Computed values

Compound; Symmetry; System; Theory; Remark; Result; lab value
IrLi; P-6m2; -; GGA-PBEsol; doubtful; mean Fermi speed 3.916 10⁵ m/s; -
ZrSSe; -; two-dimensional (2D) nanosheet, in-plane strain: -1.5%, biaxial; HSE06@PBE; -; calculated energy gap 1.51 eV; -
PdNi; R-3m; -; LDA; doubtful; DOS spin polarization near E_F -71.46 %; -
ScAlO3 (scandium aluminate); R3c; -; GGA-PBEsol; -; calculated lowest direct band-gap energy E_dir 4.849 eV; -
TiSiGe; Pnma; in the TiNiGe lattice; GGA-PBE; -; calculated energy gap 0.00 eV; -
cubic double perovskite strontium zinc tungstate; -; under 4 GPa pressure; GGA-PBE; without LO-TO splitting; highest phonon wavenumber at q = 0 (without LO–TO splitting) 859 cm⁻¹; Sr2ZnWO6 (P21/c) at ambient pressure: highest zone-centre phonon = 855 cm⁻¹ (powder, Raman)
GaS (gallium(II) sulfide); -; two-dimensional (2D) nanosheet, -1.6% uniaxial strain along the shortest lattice vector; PW91; -; conduction band minimum below the vacuum level 4.00 eV; -
AlInScN3; P3m1; in the ScGaAlN3 lattice; GGA-PBEsol; -; "average nearest-neighbor distance 2.097 Å; average distance from the In site to its 6 nearest neighbors 2.215 Å"; -
Ca2Sb; I4/mmm; -; GGA-PBE; -; ΔE_f -0.89 eV/atom; -
Fe3CrO6; R3; -; BLYP; -; cell volume per atom 10.4 A^3/atom; -
SnSi2; Imm2; [010], [001] shear strain component = +1.12%; PBE0@PBE; -; calculated lowest direct band-gap energy E_dir 1.860 eV; -
Ti2PtPdSi4; Pm; at 2.5 GPa; MACE-MPA-0 (machine-learned potential); -; cell volume per atom 14.3 A^3/atom; -
SnSi5C6; P3m1; -; PBE0@PBE; -; calculated lowest direct band-gap energy E_dir 4.155 eV; -
VSi4C5; P3m1; -; GGA-PBEsol; -; cell volume per atom 10.5 A^3/atom; -
PtRhFe2B4; Pm; -; GGA-PBEsol; -; "calculated density 10.56 g/cm^3; average nearest-neighbor distance 2.020 Å; cell parameter a 4.039 Å; unit cell dimension b 3.195 Å; c-axis length 5.537 Å; β (conventional cell) 94.92 °"; -
KScN2I2; P4/mbm; -; GGA-PBEsol; -; "calculated density 3.415 g/cm^3; average nearest-neighbor distance 2.306 Å; cell parameter a 8.245 Å; c-axis length 5.235 Å; average distance from the K site to its 2 nearest neighbors 3.481 Å"; -
Mn2IrBa3O9; R3m; -; SCAN; -; net spin moment 0.07 μB/atom; -
Ba2HfTiSe6; Pmm2; -; PET-MAD-S 1.6 (machine-learned potential); -; ΔE_f -1.78 eV/atom; -
Cs4ClBr3; Cmmm; -1% (001) biaxial strain; PBE+D4; -; m_e* 0.33 m_e; -
Ga6Al2Te3Se3S2; Pm; under 6 GPa pressure; r2SCAN+D3(BJ); -; m_e* 0.49 m_e; -
Bi2Sn2Ni3; Cm; under 9 GPa pressure; GGA-PBE; -; near-Fermi-level density of states (DOS, window half-width ≈ 0.2 eV) 0.395 states/eV per atom; -
MoKCsF6; F-43m; under uniaxial strain of +0.8% in the [111] direction; PET-OMat-S (machine-learned potential); -; "E_strain 0.051 meV atom⁻¹; uniaxial normal stress (compression negative) 0.092 GPa"; -
CuSn2; I4/mmm; -; PBE+D3(BJ); -; near-Fermi-level density of states (DOS, window half-width ≈ 0.2 eV) 0.404 states/eV per atom; -
Al4TeSeS2; P3m1; -; PET-MAD-S 1.6+D3(BJ) (machine-learned potential); without LO-TO splitting; highest phonon wavenumber at q = 0 (without LO–TO splitting) 458 cm⁻¹; -